First-principles data

Measurements on unstrained Ti2CS (P63/mmc) find a volume of 12.49 Å³/atom (diffraction). RPBE gives Ti2CS MAX phase (ε_biax = +2% in the (0001) plane) an atomic volume of 13.2 Å³/atom.
PBE+D4 predicts that BeTe (beryllium telluride) (F-43m) has an atomic volume of 21.9 Å³/atom.
PBEsol gives As1 Li2 P1 Zn2 (P-4m2) (superlattice with a 2 + 2 repeat) an atomic volume of 16.1 Å³/atom.
As measured, In1 P1 S4 (I-4) has a volume of 23.87 Å³/atom (diffraction). PBEsol gives In1 P1 S4 (I-4) an atomic volume of 23.8 Å³/atom.
Experiment gives AlN (P63mc) a volume of 10.43 Å³/atom (diffraction). PET-OMAD-S (machine-learned potential) gives AlN (aluminum nitride) (Fm-3m) an atomic volume of 8.3 Å³/atom.
PBEsol gives zinc-blende beryllium selenide (under an applied pressure of 20 GPa) an atomic volume of 14.1 Å³/atom.
Experimentally, NbRu2Al (Fm-3m) has a volume of 14.43 Å³/atom (diffraction). LDA predicts that Heusler NbRu2Al has an atomic volume of 14.1 Å³/atom.
Measurements on unstrained ZnS (F-43m) find a volume of 19.84 Å³/atom (diffraction). Stillinger-Weber (force field) gives zinc-blende ZnS (uniaxial [110] strain of +1%) an atomic volume of 19.8 Å³/atom.
r2SCAN gives WVC2 (P-4m2) an atomic volume of 12.1 Å³/atom.
As measured, CdGa2Te4 (I-4) has a volume of 31.32 Å³/atom (diffraction). PBE predicts that defect chalcopyrite cadmium gallium telluride has an atomic volume of 33.7 Å³/atom.
PET-OMat-S (machine-learned potential) predicts that SnP (I4mm) has an atomic volume of 22.9 Å³/atom.
PET-OMat-S (machine-learned potential) predicts that Al1 Rh1 Ru1 Ti1 (P4mm) has an atomic volume of 14.2 Å³/atom.
PBEsol predicts that Ir1 Ru1 (P4/mmm) has an atomic volume of 13.7 Å³/atom.
PET-OMAD-S+D3(BJ) (machine-learned potential) predicts that GaAlN2 (R3m) (-0.5% uniaxial strain along [1-100]) has an atomic volume of 10.7 Å³/atom.
SevenNet-l3i5 (machine-learned potential) gives Ag1 Cu1 Sn3 (P3m1) an atomic volume of 23.4 Å³/atom.
In experiments on CdSe (P63mc), the volume is 28.05 Å³/atom (diffraction). PBE gives hexagonal cadmium selenide an atomic volume of 30.1 Å³/atom.